{"formula": "rock-salt PbSe", "sg": "Fm-3m", "xc": "r2SCAN", "lattice parameter a [Å]": 6.178, "mass density [g/cm3]": 8.062, "mean nearest-neighbor separation [Å]": 3.089, "mean separation ⟨d⟩ between lead and its 6 closest neighbors [Å]": 3.089, "experiment": "a = 6.13 Å (cubic), density = 8.15 g/cm³ (300 K)"}
{"formula": "ZnCd3SSe3", "sg": "Amm2", "xc": "r2SCAN", "lattice parameter a [Å]": 4.195, "unit cell dimension b [Å]": 8.424, "length of lattice vector c [Å]": 11.94}
{"formula": "monoclinic aluminum orthoniobate", "xc": "HSE06", "lattice parameter a [Å]": 12.11, "unit cell dimension b [Å]": 3.761, "length of lattice vector c [Å]": 6.456, "experiment": "a = 12.156, b = 3.735, c = 6.489 Å (X-ray powder diffraction, on the paper's own axes)"}
{"formula": "Cr2TaNbC4", "sg": "R-3m", "case": "W substituting for Nb, 1 in 4", "xc": "PBEsol", "lattice parameter a [Å]": 3.067, "length of lattice vector c [Å]": 28.59, "mean distance between the dopant and its 6 nearest neighbours [Å]": 2.164, "relative change in mean atomic volume [%]": -0.398}